{"formula": "TaNbW2S8", "sg": "Pmm2", "case": "+3% biaxial strain in the (010) plane", "xc": "PBE+D3(BJ)", "lattice constant a [Å]": 3.328, "lattice constant b [Å]": 11.88, "lattice constant c [Å]": 5.776, "density [g/cm³]": 6.531, "mean distance to the nearest neighbour [Å]": 2.438, "shortest distance from Nb to its first shell of neighbours [Å]": 2.466}
{"formula": "orthorhombic cadmium germanium arsenide (CdGeAs2)", "sg": "Aem2", "case": "ε_biax = +1.6% in the (100) plane", "xc": "r²SCAN", "lattice constant a [Å]": 8.336, "lattice constant b [Å]": 8.517, "lattice constant c [Å]": 11.74, "density [g/cm³]": 5.336, "mean distance to the nearest neighbour [Å]": 2.479, "shortest distance from Cd to its first shell of neighbours [Å]": 2.616, "measured": "unstrained CdGeAs2 (chalcopyrite, I-42d): density = 5.6 g/cm³ (pycnometric)"}
{"formula": "ZrPtNi2Si4", "sg": "Pm", "xc": "r²SCAN", "lattice constant a [Å]": 5.100, "lattice constant b [Å]": 3.524, "lattice constant c [Å]": 6.683, "density [g/cm³]": 7.361, "mean distance to the nearest neighbour [Å]": 2.363, "β of the conventional cell [°]": 104.3}
{"formula": "defect chalcopyrite cadmium thioaluminate", "case": "6 GPa", "xc": "PBEsol", "lattice constant a [Å]": 5.299, "lattice constant c [Å]": 9.830, "density [g/cm³]": 3.544, "mean distance to the nearest neighbour [Å]": 2.261, "shortest distance from S to its first shell of neighbours [Å]": 2.226, "longest distance from S to its first shell of neighbours [Å]": 2.464, "measured": "CdAl2S4 (defect chalcopyrite, I-4) at ambient pressure: a = 5.564, c = 10.32 Å (298 K); CdAl2S4 (thiogallate, I-4) at ambient pressure: density = 3.06 g/cm³"}
{"formula": "orthorhombic germanium monosulfide", "case": "ε_[010] = +2%, uniaxial", "xc": "rev-vdW-DF2", "lattice constant a [Å]": 10.56, "lattice constant b [Å]": 3.761, "lattice constant c [Å]": 4.191, "density [g/cm³]": 4.176, "mean distance to the nearest neighbour [Å]": 2.450, "shortest distance from Ge to its first shell of neighbours [Å]": 2.450, "measured": "GeS (orthorhombic layered, Pnma): a = 10.494, b = 3.642, c = 4.305 Å (single crystal, 300 K, single-crystal XRD, on the paper's own axes); unstrained GeS (orthorhombic, Pnma): density = 4.24 g/cm³ (single crystal, calculated from X-ray cell)"}
{"formula": "Fe2PtNi5", "sg": "Pmmm", "xc": "PBEsol", "lattice constant a [Å]": 3.567, "lattice constant b [Å]": 3.568, "lattice constant c [Å]": 7.091, "density [g/cm³]": 11.05, "mean distance to the nearest neighbour [Å]": 2.477, "shortest distance from Fe to its first shell of neighbours [Å]": 2.458}
{"formula": "monoclinic Sr4Mg3FeF16", "sg": "Cm", "xc": "PBE+U", "lattice constant a [Å]": 18.57, "lattice constant b [Å]": 4.022, "lattice constant c [Å]": 11.36, "β of the conventional cell [°]": 126.8}
{"formula": "InGaAl2O6", "sg": "Cm", "case": "-0.5% uniaxial strain along [100]", "xc": "PBE", "lattice constant a [Å]": 11.40, "lattice constant b [Å]": 3.165, "lattice constant c [Å]": 6.807, "density [g/cm³]": 4.803, "mean distance to the nearest neighbour [Å]": 1.850, "shortest distance from O to its first shell of neighbours [Å]": 1.747}
{"formula": "cubic TlO4Cl", "sg": "F-43m", "xc": "PBE", "lattice constant a [Å]": 7.784, "density [g/cm³]": 4.278, "mean distance to the nearest neighbour [Å]": 1.768, "measured": "a = 7.7 Å (cubic KClO4 type, form stable above 266 C); TlO4Cl (Pnma): density = 4.8 g/cm³ (298 K)"}
{"formula": "trigonal ZrMo2ReS8", "sg": "P3m1", "case": "ε_biax = -1.2% in the (0001) plane", "xc": "PBE+D3(BJ)", "lattice constant a [Å]": 3.223, "lattice constant c [Å]": 23.83, "density [g/cm³]": 5.623, "mean distance to the nearest neighbour [Å]": 2.428, "shortest distance from Mo to its first shell of neighbours [Å]": 2.415, "longest distance from Mo to its first shell of neighbours [Å]": 2.418}
{"formula": "tetragonal silver gallium telluride (AgGaTe2)", "sg": "I-42d", "xc": "r²SCAN", "lattice constant a [Å]": 6.356, "lattice constant c [Å]": 12.14, "density [g/cm³]": 5.863, "mean distance to the nearest neighbour [Å]": 2.678, "measured": "a = 6.301, c = 11.96 Å (chalcopyrite, 298 K), density = 6.05 g/cm³ (chalcopyrite, X-ray)"}
{"formula": "monoclinic TaNbMo3", "sg": "Cm", "xc": "PBEsol", "lattice constant a [Å]": 10.06, "lattice constant b [Å]": 3.176, "lattice constant c [Å]": 7.097, "density [g/cm³]": 11.56, "mean distance to the nearest neighbour [Å]": 2.734, "β of the conventional cell [°]": 134.7}